As measured, CdTe0.8Se0.2 (alloy, F-43m) has a band gap of 1.43 eV (photoluminescence).
Task: estimate the HSE06 result for ordered CdTe₀.₈Se₀.₂ in I-4.
Answer: calculated least direct gap 1.52 eV

Task: estimate the HSE06 result for Al2BiSb in I-42d.
Answer: calculated least direct gap 1.27 eV

When GaS (P63/mmc) is measured, the smallest direct gap is 3.05 eV.
Task: estimate the HSE06 result for β-GaS in P63/mmc.
Answer: calculated least direct gap 2.46 eV

Q: What does HSE06 give for GaZnAgS₃ in C222?
A: The calculated least direct gap is 2.08 eV.

Q: What does r²SCANh give for KCaSiO₄H in P2₁?
A: The calculated least direct gap is 5.92 eV, the density is 2.84 g/cm³ and the energy above competing phases is 18 meV/atom.

Task: estimate the HSE06 result for In₂Ca₃O₆ in Pmc2₁.
Answer: calculated least direct gap 3.84 eV, calculated band gap with spin-orbit coupling 3.84 eV, density 5.07 g/cm³ and energy above competing phases 32 meV/atom

Task: estimate the HSE06 result for Na2ZnGeO4 in Pc.
Answer: calculated least direct gap 4.62 eV and calculated band gap with spin-orbit coupling 4.56 eV

Task: estimate the HSE06 result for AgSbCl₄ in P2/c.
Answer: calculated least direct gap 3.84 eV

Measurements on Ag2S (P21/c) find a band gap of 1.0 eV (300 K).
Q: What does HSE06 give for Ag₂S in Cmcm?
A: The calculated least direct gap is 2.11 eV.

Q: What does HSE06 give for Zn₂OS in I-42d?
A: The calculated least direct gap is 2.48 eV, the density is 4.81 g/cm³ and the energy above competing phases is 72 meV/atom.

Task: estimate the HSE06 result for InYN₂ in Pna2₁.
Answer: calculated least direct gap 2.70 eV and calculated band gap with spin-orbit coupling 2.54 eV

Q: What does HSE06 give for PbGa2I6 in R3?
A: The calculated least direct gap is 3.02 eV, the density is 4.18 g/cm³ and the energy above competing phases is -28 meV/atom.

Q: What does HSE06 give for InScF₆ in R-3?
A: The calculated least direct gap is 8.38 eV.

Task: estimate the HSE06 result for AlZnPSe in Pca2₁.
Answer: calculated least direct gap 3.28 eV

Q: What does r²SCAN+rVV10 give for Tl2S5 in P212121?
A: The calculated least direct gap is 1.95 eV.

Task: estimate the HSE06 result for Ba3NiO4 in R-3c.
Answer: calculated least direct gap 3.62 eV and calculated band gap with spin-orbit coupling 3.50 eV

Task: estimate the HSE06 result for SnZn₃Cs₂P₄ in Cm.
Answer: calculated least direct gap 0.82 eV

Task: estimate the HSE06 result for Nb₂SnO₆ in C2/c.
Answer: calculated least direct gap 2.63 eV

Task: estimate the HSE06 result for Mg2Cd3TeS4 in I-4m2.
Answer: calculated least direct gap 1.87 eV

In experiments on V2Sr2O7 (P-1), the band gap is 2.97 eV (powder, UV-visible absorption edge).
Task: estimate the HSE06 result for triclinic V₂Sr₂O₇.
Answer: calculated least direct gap 5.10 eV

Task: estimate the HSE06 result for CrBeLa₃S₇ in P6₃.
Answer: calculated least direct gap 2.18 eV

Task: estimate the HSE06 result for MoMg₃N₄ in Pmn2₁.
Answer: calculated least direct gap 4.41 eV, calculated band gap with spin-orbit coupling 4.32 eV, density 3.67 g/cm³ and energy above competing phases -42 meV/atom

Task: estimate the r²SCAN result for HgCu₂O₄ in I4₁/a.
Answer: calculated least direct gap 0.52 eV

Experiment gives CaTe3O8 (C2/c) a density of 5.699 g/cm³ (carlfriesite, calculated from cell, X-ray).
Q: What does HSE06 give for CaTe3O8 in C2/c?
A: The calculated least direct gap is 3.95 eV, the calculated band gap with spin-orbit coupling is 3.86 eV, the density is 5.59 g/cm³ and the energy above competing phases is -9 meV/atom.

Q: What does HSE06 give for wurtzite-derived Zn₂PN₃?
A: The calculated least direct gap is 4.97 eV, the density is 5.38 g/cm³ and the energy above competing phases is -177 meV/atom.

Q: What does HSE06 give for BeCdGe2As4 in I-42m?
A: The calculated least direct gap is 0.31 eV, the calculated band gap with spin-orbit coupling is 0.10 eV, the density is 5.27 g/cm³ and the energy above competing phases is 52 meV/atom.

Q: What does HSE06 give for TlRbCl₄ in I4₁/a?
A: The calculated least direct gap is 3.78 eV.

Q: What does r²SCAN+D4 give for ordered BiOBr₀.₅Cl₀.₅ in P4/nmm?
A: The calculated least direct gap is 3.00 eV.

Task: estimate the r²SCAN+rVV10 result for Mg2Zn3SeS4 in Cm.
Answer: calculated least direct gap 2.81 eV

Q: What does HSE06 give for AlCuSeS in Cc?
A: The calculated least direct gap is 2.70 eV.

Experiment gives SnSr2O4 (Cmce) an optical gap of 4.6 eV (roughly, at an unstated temperature, by optical absorption).
Task: estimate the HSE06 result for SnSr₂O₄ in Cmce.
Answer: calculated least direct gap 4.80 eV

Q: What does HSE06 give for TaFeMn₂O₆ in R3?
A: The calculated least direct gap is 2.71 eV and the calculated band gap with spin-orbit coupling is 2.69 eV.